Simulation summary

formula  symmetry  case  theory  remark  result  measured
BiFe  Cmcm, No. 63  -  GGA-PBEsol  not the ground state  volume 19.3 Å3/atom  -
Se8SnTi2V  P-3m1, No. 164  -1.2% biaxial strain parallel to (0001)  PBE+D3(BJ)  -  magnetization M 0.09 Bohr magnetons per atom  -
tetragonal perovskite barium metatitanate  -  -  optB86b-vdW  -  electron effective mass 0.63 mₑ  electron mass = 6.5 m_e
rock-salt stannous telluride  Fm-3m, No. 225  -  GGA-PBEsol  -  volume 31.1 Å3/atom  volume = 31.11 Å³/atom (diffraction)
MgZn4O5  C2/m  +1.5% uniaxial strain along [001]  r²SCAN  -  volume 9.7 Å3/atom  -
Co2Ag2AlAs  P3m1  +4.5% uniaxial strain along [0001]  GGA-PBE  -  unit-cell parameter a 4.004 angstrom; lattice constant c 6.811 angstrom; calculated density 7.649 g/cc; ⟨d_NN⟩ 2.444 angstrom; d_min(Al–first shell) 2.314 angstrom; longest Al bond length in the first coordination shell 2.314 angstrom  -
dipalladium silicide  I4/mmm, No. 139  -  MACE-MPA-0 (machine-learned potential)  doubtful; without LO-TO splitting  maximum zone-center phonon frequency (no LO-TO splitting) 293 cm⁻¹  -
C5Hf2NbTi2  Imm2, No. 44  -  GGA-PBEsol  -  volume 11.1 Å3/atom  -
ZrHf2SiO8  Pm  -  WC  -  volume 11.4 Å3/atom  -
Au2EuSr  Pnma, No. 62  -  PBE+U  -  maximum local spin moment 6.750 μB  -
cubic calcium zirconium trioxide  Pm-3m, No. 221  -  GGA-PBEsol  without LO-TO splitting  maximum zone-center phonon frequency (no LO-TO splitting) 607 cm⁻¹  -
PbTe2Zn  R-3m, No. 166  -  MACE-MPA-0 (machine-learned potential)  without LO-TO splitting  maximum zone-center phonon frequency (no LO-TO splitting) 112 cm⁻¹  -